Simulation summary

Calculations on CH5ClNO3PZn (No. 14) with r2SCAN+rVV10 yield a Vzz(Cl) of 9.76 ×10²¹ V/m², a quadrupole asymmetry parameter for chlorine of 0.14, a Cl quadrupolar coupling magnitude of 19.3 MHz and a position of the highest-frequency peak in the chlorine NQR spectrum of 9.67 MHz.
With r2SCAN meta-GGA, we obtain for samarium gold silicide (SmAu2Si2) (No. 139) a 5d-projected electron count per Sm site in the occupied bands of 2.3, an occupied Sm 5d band center relative to the Fermi level of -3.00 eV, a 5d-projected electron count per Au site in the occupied bands of 9.6, an occupied Au 5d band center relative to the Fermi level of -5.80 eV, a 3p-projected electron count per Si site in the occupied bands of 3.1 and an occupied Si 3p band center relative to the Fermi level of -4.26 eV.
With r2SCAN meta-GGA, we obtain for intermetallic LaMg4Pd (No. 51) a Pd quadrupolar coupling magnitude of 93.4 MHz and a position of the highest-frequency peak in the palladium NQR spectrum of 25.7 MHz.
Calculations on LaCr2Si2C (No. 123) with r2SCAN meta-GGA yield an imaginary dielectric function ε2 (interband only) at 3 eV of 15 and an imaginary dielectric function ε2 (interband only) at 5 eV of 10.
Calculations on indium vanadium selenide (InVSe3) (No. 11) with r2SCAN meta-GGA yield a G-modulus of 20.9 GPa, a Young's modulus of 47.8 GPa, a Poisson's ratio ν of 0.15, a D_calc of 5.54 g/cm^3, an incompressibility K of 14.9 GPa and a universal anisotropy factor AU of 3.8.
With r2SCAN+rVV10, we obtain for Ba5Sb3O (I4/mcm) a hole effective mass mh* in the (001) plane of 0.85 m_0 and an effective mass of holes in the c direction of 17 m_0.
Calculations on intermetallic La2Pd3Al2 (No. 63) with r2SCAN meta-GGA yield an unscreened Drude plasma frequency ħω_p of 3.08 eV, a smallest eigenvalue of the unscreened plasma frequency tensor of 2.61 eV, a lowest plasmon energy of 12.41 eV, a −ε1/ε2 at 633 nm of 0.08, a percentage of solar radiation absorbed by an opaque slab of 44 % and a fraction of daylight transmitted by a 10-nm-thick film of 30 %.
With r2SCAN meta-GGA, we obtain for intermetallic BaAg2In9 (No. 191) a reflectance at 450 nm of 78 %, a reflectance at 550 nm of 80 %, a reflectance at 633 nm of 80 % and a reflectance at 650 nm of 81 %.
Calculations on CsAlSiO4 (Pna21) with r2SCAN meta-GGA yield an electron effective mass along the b axis of 0.43 m_0, an electron m* (∥ c) of 0.44 m_0 and an electron effective mass along the a axis of 0.46 m_0.
Calculations on sodium hafnium rhenium oxide (Na2HfReO6) (No. 87) with r2SCAN meta-GGA yield a ΔHf of -2.46 eV/atom.
With HSE06 hybrid DFT, we obtain for intermetallic YNbPt2Sn2 (No. 31) a calculated band gap of 0.97 eV.
With r2SCAN meta-GGA, we obtain for intermetallic IrPd2Al8 (No. 12) a density of states at the Fermi level with spin-orbit coupling of 0.23 per eV per atom.
With r2SCAN+U+rVV10, we obtain for thallium barium manganese chloride (TlBaMnCl5) (No. 15) an effective mass of electrons of 2.20 m_0.
With r2SCAN+rVV10, we obtain for intermetallic YZrBi (No. 129) a nearest-neighbour spacing d(Zr–Zr) of 3.07 angstrom, a minimum zirconium–bismuth bond distance d_min of 3.11 angstrom and a minimum yttrium–bismuth bond distance d_min of 3.16 angstrom.
Calculations on C26H20B2Cl2N4O4 (No. 2) with r2SCAN+rVV10 yield an elastic stiffness C24 of 0.3 GPa, an elastic stiffness C25 of -2.6 GPa, an elastic stiffness C26 of 0.1 GPa, an elastic stiffness C34 of -0.2 GPa, an elastic stiffness C35 of 10.2 GPa and an elastic stiffness C36 of -0.5 GPa.
With r2SCAN meta-GGA, we obtain for intermetallic CoIr (No. 59) a 3d-projected local density of states at the Fermi level per eV per cobalt atom of 0.79 and a 5d-projected local density of states at the Fermi level per eV per iridium atom of 0.68.
With HSE06 hybrid DFT, we obtain for tetradymite (Bi2Te2S) (R-3m) a calculated Eg (direct) of 0.78 eV, a bandgap calculated with spin–orbit coupling (SOC) of 0.17 eV and a calculated minimum vertical band gap in the presence of SOC of 0.17 eV. Experiment gives it a band gap of 0.22 eV (polycrystal, from the Seebeck coefficient against temperature).
With r2SCAN meta-GGA, we obtain for Rh3PtZn4 (R-3m) a 4d-projected local density of states at the Fermi level per eV per rhodium atom of 0.66, a 5d-projected local density of states at the Fermi level per eV per platinum atom of 0.23 and a 3d-projected local density of states at the Fermi level per eV per zinc atom of 0.016.
Calculations on intermetallic Co2CuGa3 (No. 123) with r2SCAN meta-GGA yield a minimum cobalt–gallium bond distance d_min of 2.46 angstrom and a minimum copper–gallium bond distance d_min of 2.58 angstrom.
With r2SCAN meta-GGA, we obtain for Mg2Ir3Si (R-3m) a small-sphere absorption in water over the 400–700 nm range of 14 μm²/μm³ and a small-sphere absorption in water over the 700–1350 nm range of 4.8 μm²/μm³.
Calculations on indium zirconium telluride (InZr4Te8) (No. 166) with r2SCAN+rVV10 yield a N(EF) of 0.35 per eV per atom.
Calculations on BaCaCuSi3 (Fmmm) with r2SCAN meta-GGA yield a plasma frequency of 1.71 eV, a vF,rms of 4.18 ×10⁵ m/s, a resistivity–mean free path product (ρλ) of 73.1 ×10⁻¹⁶ Ω m², a minimum plasma energy ħω_p of 1.35 eV, a max. plasma freq. of 1.94 eV and a product of bulk resistivity and mean free path (ρ0λ) along the optimal axis of 57.3 ×10⁻¹⁶ Ω m².
With r2SCAN+SOC, we obtain for Ba2MgPoO6 (No. 225) a VB spin splitting of 0.00 meV, a linear-in-k valence-band spin-splitting parameter of 0.00 eV Å, a conduction-band spin splitting of 0.00 meV and a spin-splitting strength α in the conduction band of 0.00 eV Å.
With r2SCAN meta-GGA, we obtain for iron silicide (Fe5Si) (No. 123) a 3d-projected electron count per Fe site in the occupied bands of 6.8, an occupied Fe 3d band center relative to the Fermi level of -2.61 eV, a 3p-projected electron count per Si site in the occupied bands of 3.1 and an occupied Si 3p band center relative to the Fermi level of -4.99 eV.